Calculated properties

According to r2SCAN, Ga13Sb8P5 (I-4, #82) has a bulk modulus of 63 GPa. At the r2SCAN level, Ca6La6ScGa6Al6Hf6SbO48(02-21) (R-3, #148) shows a surface energy σ of 1.50 J m-2. According to r2SCAN, Li2Pt intermetallic (P6/mmm, #191) has a formation energy of -0.56 eV/atom. At the HSE06 level, HfZrCl8 (I-4m2) shows a theoretical band gap E_g of 3.94 eV. At the r2SCAN level, Fe2Ga2AlN5 (iron gallium aluminum nitride) (I-4m2, #119) shows a magnetic moment per atom of 0.00 μ_B/atom. According to r2SCAN, AuInSiTe4 (I-4) has an average volume per atom of 32.0 A^3/atom. According to the Boltzmann equation for a metal (on r2SCAN's electron-phonon coupling, with PBEsol's spin-orbit correction), ZrPdPt2 intermetallic (P4/mmm, #123) (spin-orbit: if heavy) has a resistivity due to phonon scattering at 300 K, calculated with the r2SCAN functional and any correction for spin-orbit interaction of 13.31 uOhm cm, a phonon-limited resistivity at 300 K along the most conductive direction (r2SCAN, with any spin-orbit correction) of 12.28 uOhm cm, a resistivity anisotropy ρ_max/ρ_min (r2SCAN, with any spin-orbit correction) of 1.13, a 300 K mean free path of conduction electrons of 64.7 nm, a Drude relaxation time at 300 K (r2SCAN, with any spin-orbit correction) of 64.1 fs and a ρ(300 K) for 8 nm × 8 nm wire (r2SCAN, SOC-corrected where applicable) of 55.8 uOhm cm. At the r2SCAN level, MgWO4 (P-1) shows a magnetic moment per atom of 0.00 μ_B/atom. According to r2SCAN, RuSi2 (ruthenium silicide) (Cmce, #64) (temperature: 300, carriers: holes, doping: 19) has an effective polar phonon energy of 51 meV and a longitudinal modulus used as AMSET input of 365 GPa. At the HSE06 level, nickel orthogermanate (Fd-3m, #227) shows a HSE06 maximum zone-center phonon frequency without the non-analytical term correction of 770 cm^-1, a maximum IR mode intensity calculated with HSE06 of 1945 km/mol per formula unit, a HSE06 total integrated infrared absorption intensity per unit volume of 57.65 km/mol per Å³, a fraction of the total IR intensity in the strongest line (HSE06) of 48 % and a wavenumber of the most intense infrared band calculated with HSE06 of 663 cm^-1. At the r2SCAN, with independent particles level, Bi3Ti3O11 (bismuth titanium oxide) (Pn-3, #201) shows an extinction coefficient κ of the film at a wavelength of 248 nm of 1.37 and a Re(ñ) of the film at 248 nm of 2.70. According to HSE06, Ba4GeAs4 (P-43n) has a theoretical minimum direct band gap of 1.47 eV, a density ρ of 5.02 g/cm^3 and an energy above the lowest-energy combination of other phases of -16 meV/atom. In experiments on it, the density is 5.04 g/cm³ (single crystal, measured density). According to r2SCAN, RbCo2As2 (rubidium cobalt arsenide) (I4/mmm, #139) has a resistivity ρ at 300 K of 23.3 uOhm cm. According to r2SCAN, ThRu4Sb12 (Im-3) has a magnetic moment per atom of 0.00 μ_B/atom. At the HSE06 level, FeAl4N5 (iron aluminum nitride) (I-4, #82) shows a theoretical band gap E_g of 3.32 eV. According to Boltzmann equation in the hybrid HSE06, CuB3SeS3 (C2/m) (temperature: 300) has an average κ_L at 300 K (HSE06, BTE) of 4.76 W/m-K, a phonon thermal conductivity κ_ph in the direction where it is lowest, from the Boltzmann equation with HSE06 at 300 K of 2.19 W/m-K, a ratio of largest to smallest principal lattice thermal conductivity at 300 K from the phonon Boltzmann equation at the HSE06 level of 3.72, a mean frequency-normalised phonon linewidth at 300 K from HSE06 Boltzmann transport of 2.80 % and a wave-like tunneling fraction of κ_L at 300 K from the Boltzmann transport equation with HSE06 of 5.54 %. At the at 0 K, LDA level, AgGaI4 (silver gallium iodide) (I-4, #82) shows a max. clamped EO coefficient r_ij of 8.47 pm/V, a maximum n³r (clamped) of 103.4 pm/V and a max. n³r^S/ε (ε parallel to the field) of 15.47 pm/V. At the r2SCAN+U level, V2O3F (P4/m, #83) shows a density ρ of 3.66 g/cm^3 and an energy above the lowest-energy combination of other phases of 53 meV/atom. In the lab, V2O3F (rutile, P42/mnm) shows a density of 4.57 g/cm³ (X-ray density, X-ray cell). At the r2SCAN level, PtHfO4 (Imma) (temperature: 300) shows a highest principal lattice thermal conductivity (LTC) at 300 K from an r2SCAN phonon BTE calculation of 34.60 W/m-K, a Tr(κ_L)/3 of the isotopically pure material at 300 K (BTE, r2SCAN functional) of 22.58 W/m-K, a four-phonon contribution to the total scattering rate of heat-carrying phonons at 300 K (BTE, r2SCAN) of 4.3 %, a MFP below which phonons contribute 50% of κ_lat at 300 K (r²SCAN, BTE) of 40.7 nm, a phononic thermal conductivity κ_ph parallel to the crystallographic a axis at 300 K from the BTE at the r2SCAN level of 17.41 W/m-K and a r2SCAN lattice thermal conductivity κ_L in the b direction at 300 K from the phonon Boltzmann equation of 34.60 W/m-K. At the r2SCAN level, TlBa2PbTi2Nb2O12(001) (P-4m2, #115) shows a surface energy σ of 0.87 J m-2. At the r2SCAN level, Ta8WRe3Au12 intermetallic (P4mm, #99) shows a magnetic moment per atom of 0.00 μ_B/atom. At the r2SCAN level, a (211)-oriented surface of Fe3Cu intermetallic (Fm-3m, #225) shows a surface energy σ of 2.27 J m-2. According to a fit to the RPA's screening (on r2SCAN's bands), CuBe2BS4 (I-4, #82) has a range-separation parameter of the model dielectric function of 1.36 Å⁻¹. At the r2SCAN level, antifluorite disodium oxide shows a bulk modulus of 53 GPa. In the lab, Na2O (Fm-3m) shows a bulk modulus of 55.6 GPa (synchrotron powder X-ray diffraction in a diamond anvil cell).